Simulation summary

Within RPA@r2SCAN, Be2Si (space group Fm-3m) is found to have a formation energy from the elements of 0.24 eV atom⁻¹.
Experiment gives WOCl4 (I4) a volume of 23.94 Å³/atom (diffraction). WOCl₄ (space group P1̄) was studied in r2SCAN+D3(BJ), where its cell volume per atom equals 24.1 Å3/atom.
intermetallic W₂PtAg (space group Amm2) was studied in HSE06 (remark: doubtful: it includes the strain energy of another functional's geometry), where its formation energy from the elements equals 0.44 eV atom⁻¹.
Measurements on unstrained Mg3BN3 (P63/mmc) find a volume of 12.46 Å³/atom (diffraction). Within r2SCAN, hexagonal Mg₃BN₃ (+1.5% [11̄00] uniaxial strain) is found to have a cell volume per atom of 12.4 Å3/atom.